Calculated properties

* ZrTi₄HfN₆ [P3m1, No. 156]: DFT (PBEsol) volume 10.1 Å^3/atom
* MgAgVO₄ [I4̄, No. 82]: PET-OMat-S (machine-learned potential) volume 16.0 Å^3/atom
* SrYRu₂Ge₂ [P4mm, No. 99]: LAK volume 22.4 Å^3/atom
* Ta₂V₃ [Fmmm, No. 69]: DFT (PBEsol) volume 14.9 Å^3/atom
* Au₂Cu₃ [I4/mmm, No. 139], under an applied pressure of 3 GPa: HSEsol volume 13.4 Å^3/atom
* MnPd [P4/mmm, No. 123]: r2SCAN meta-GGA volume 15.0 Å^3/atom; vs lab value: volume = 14.84 Å³/atom (diffraction)
* Ba2WO5 [Pnma], +1.2% uniaxial strain along [100]: CHGNet 0.3.0+D3(BJ) (machine-learned potential) volume 15.7 Å^3/atom
* delafossite copper aluminum oxide [R3̄m, No. 166], uniaxial strain ε = +0.8% along [112̄0]: r²SCAN+D4 volume 9.9 Å^3/atom; vs lab value: unstrained CuAlO2 (R-3m): volume = 10.04 Å³/atom (diffraction)